| formula | space group | functional | remark | result | expt. |
|---|---|---|---|---|---|
| I4/mcm Ta5Ge3(110) on Fm-3m Au(111) | - | r2SCAN+rVV10 | - | work of separation per unit area 3.35 J m⁻²; shortest interatomic distance across the interface 2.72 Å; contact potential difference V_CPD -1.15 eV | - |
| CuPt-ordered GaAs0.5P0.5 | - | derived from HSE06 and from an estimate of the branch point (r2SCAN+rVV10) | - | shifted CNL position E_CNL − EC -1.474 eV | - |
| scandium(III) fluoride (ScF3) | Pm-3m | r²SCAN | - | incompressibility 99 GPa | bulk modulus = 61 GPa (290 K, neutron powder diffraction) |
| Pd3Ta on amorphous HfO2 | - | r²SCAN | a learned potential made the glass | vacuum work function of the separated metal slab 4.49 eV; rigid work of separation 1.39 J m⁻² | - |
| tetragonal Ga2AsP (100) [zincblende (110)] grown on rhombohedral RbYS2 (11-20) | - | r2SCAN+rVV10 | - | work of separation per unit area 0.665 J m⁻²; shortest interatomic distance across the interface 2.37 Å; interface dipole Δ 1.67 eV | - |
| bilayer MgIn2Se4 | - | r2SCAN+rVV10 | this method failed a lab check: work of separation | separation energy per unit area 0.252 J m⁻² | - |
| TaN (10-10) (P-6m2) grown on orthorhombic AlInN2 (010) [wurtzite (10-10)] | - | r2SCAN+rVV10 | this method failed a lab check: work of separation | work of separation per unit area 1.64 J m⁻² | - |
| hexagonal LaSeF (10-14) grown on cubic BaSnO3 (100), fit 2 | - | r2SCAN+rVV10 | - | work of separation per unit area 1.55 J m⁻²; shortest interatomic distance across the interface 2.10 Å; interface dipole Δ 0.846 eV | - |
| CdZnO (Cd fraction 0.0625)/MgZnO (Mg fraction 0.125) heterostructure, strained to Mg0.25Zn0.75O (0001) | - | HSE06 + spin-orbit coupling | this method failed a lab check: barrier for holes | VBM of Cd0.0625Zn0.9375O relative to Mg0.125Zn0.875O 0.139 eV | - |
| solid solution of copper in nickel at a temperature of 900 K | - | r²SCAN | - | GB segregation free energy -0.156 eV; E_seg at the most stable site -0.176 eV; ΔV per solute atom 0.826 Å^3 | - |
| film of Re on InGaAs2 (110) | - | r2SCAN with HSE06 band edges | this method failed a lab check: a barrier's change between two contacts on one III–V crystal; this method failed a lab check: a barrier's change between two nitrides or other such compounds on Si or Ge | electron Schottky barrier -0.304 eV; hole Schottky barrier 0.823 eV | - |
| ZnO/Mg0.375Cd0.25Zn0.375O heterostructure, strained to ZnO (10−10) | - | HSE06 + spin-orbit coupling | - | CBM of Mg0.375Cd0.25Zn0.375O relative to ZnO -0.115 eV; theoretical Eg(ZnO) 2.47 eV; theoretical Eg(Mg0.375Cd0.25Zn0.375O) 2.71 eV | - |
| Gd3Os | Pnma | r²SCAN | the magnetic order is undecided | magnetic moment per atom 0.00 μB/atom | - |
| cubic AlAs (110) grown on tetragonal ZnF2 (100) | - | r2SCAN+rVV10 | - | work of separation per unit area 1.48 J m⁻²; shortest interatomic distance across the interface 1.76 Å; interface dipole Δ 0.0870 eV | - |
| cubic InP (110) grown on cubic Y2Ti2O7 (110) | - | r2SCAN+rVV10 | - | work of separation per unit area 0.389 J m⁻²; shortest interatomic distance across the interface 1.67 Å; interface dipole Δ 1.44 eV | - |
| tetragonal PbTiO3 (100)/cubic Cu3NbSe4 (100) | - | r2SCAN+rVV10 with HSE06 band edges | - | VBM of PbTiO3 relative to Cu3NbSe4 -0.289 eV; CBM of PbTiO3 relative to Cu3NbSe4 0.420 eV | - |